DFT results

cubic tin (space group Pm-3m, no. 221) was studied in PBE (remark: doubtful), where its volume equals 29 Å3/atom. Experimentally, Sn (I41/amd) has a volume of 27.06 Å³/atom (298 K, diffraction).
half-Heusler TiNiSn (space group F-43m) was studied in PW91, where its volume equals 18 Å3/atom. In experiments on it, the volume is 17.47 Å³/atom (diffraction).
rhombohedral CeH6La (space group R-3m, no. 166) (+3% (11-20) biaxial strain, out-of-plane dimension fixed) was studied in PBE, where its magnetic moment per atom equals 0.1 μ_B/atom.
Within PBE, trigonal HgNSbZr (space group P3m1, no. 156) (remark: doubtful) is found to have an electronic DOS in a window of about ±0.2 eV centered on the Fermi energy of 0.167 states/eV per atom.
trigonal GeO4Si (space group P321, no. 150) (biaxially strained by +1% in the (0001) plane) was studied in r2SCAN, where its unit cell dimension a equals 5.156 Å, its unit cell dimension c equals 8.864 Å, its density equals 2.681 g/cc, its average nearest-neighbor distance equals 1.660 Å, its minimum distance from O to its nearest neighbors equals 1.604 Å and its longest O–X distance (X = first-shell neighbor) equals 1.744 Å.
Within LDA, tetragonal In2NaZn2 (space group I4/mmm, no. 139) is found to have a volume of 21 Å3/atom.
Within PET-OMat-S (machine-learned potential), trigonal CdMn2O6Si (space group P-3m1, no. 164) (remark: not the ground state) is found to have a volume of 11 Å3/atom.
Within PET-MAD-S 1.6 (machine-learned potential), trigonal Al6As5Sb (space group P3m1, no. 156) (biaxially strained by -0.5% in the (0001) plane) is found to have a volume of 24 Å3/atom.
Within PBEsol, bcc iron is found to have an average nearest-neighbor distance of 2.412 Å, a unit cell dimension a of 2.785 Å and an average distance from the Fe site to its 8 nearest neighbors of 2.412 Å. Experimentally, Fe (Im-3m) has a = 2.87 Å (298 K).
Within PBEsol, MnFeNi2 (space group Pmmm) is found to have a formation energy per atom of 0.0 eV per atom.
rhombohedral GdPt2Sn2Y (space group R3m, no. 160) was studied in PET-OMat-S (machine-learned potential) (remark: without LO-TO splitting), where its top zone-centre optical mode equals 150 cm^-1.
Within LDA, antifluorite disodium oxide is found to have a conduction-band effective mass of 0.33 mₑ.
Within LDA, monoclinic Ga2InP3 (space group Cm, no. 8) (+2.25% strain along the [100] axis, no transverse cell relaxation) is found to have a conduction-band effective mass of 0.08 mₑ.
A two-dimensional (2D) nanosheet of tin(IV) sulfide was studied in LDA, where its CBM depth below vacuum equals 5.4 eV.
Within MACE-MPA-0 (machine-learned potential), trigonal S3SeTaW (space group P3m1, no. 156) (remark: doubtful: it includes the strain energy of another functional's geometry) is found to have a formation energy per atom of -0.8 eV per atom.
Within r2SCAN, orthorhombic CNNbW (space group Pmm2, no. 25) (shear strain of +6.75% between the [010] and [001] directions) is found to have an electronic DOS in a window of about ±0.2 eV centered on the Fermi energy of 0.097 states/eV per atom, an elastic strain energy of 33.10 meV atom⁻¹ and a shearing stress of 14.49 GPa.
Within r2SCAN, orthorhombic GeO2SiSr6 (space group Pmma, no. 51) is found to have a theoretical minimum vertical band gap of 0.488 eV.
Within PBEsol, orthorhombic MnTe2Zn (space group Pmmm, no. 47) is found to have a unit cell dimension a of 3.966 Å, a lattice parameter b of 3.985 Å, a unit cell dimension c of 5.673 Å, a density of 6.956 g/cc, an average nearest-neighbor distance of 2.811 Å and a minimum distance from Zn to its nearest neighbors of 2.811 Å.
Within PBEsol, tetragonal BST50 (space group P4/mmm, no. 123) (uniaxial strain ε = -3% along [001]) is found to have a unit cell dimension a of 3.972 Å, a unit cell dimension c of 7.641 Å, a density of 5.740 g/cc, an average nearest-neighbor distance of 2.103 Å, a minimum distance from Ba to its nearest neighbors of 2.801 Å and a longest Ba–X distance (X = first-shell neighbor) of 2.808 Å.
hexagonal MoS4W (space group P-6m2, no. 187) was studied in optB88-vdW, where its bulk modulus B equals 62 GPa.
monoclinic GeO6SiZr (space group P2, no. 3) was studied in PBEsol, where its conduction-band effective mass equals 0.74 mₑ.
orthorhombic HfMgO5Ti (space group Amm2, no. 38) (biaxially strained by -2% in the (100) plane) was studied in SevenNet-0 (machine-learned potential), where its volume equals 12 Å3/atom.
cubic mercury(II) fluoride (space group Fm-3m, no. 225) was studied in LDA+U, where its G_H equals 21.03 GPa, its VRH Young's modulus equals 59.61 GPa, its C11 equals 171.0 GPa, its C12 equals 93.98 GPa and its C44 equals 13.69 GPa.
monoclinic Ge3IrNi3Si (space group Pm, no. 6) was studied in MACE-MPA-0 (machine-learned potential) (remark: without LO-TO splitting), where its top zone-centre optical mode equals 307 cm^-1.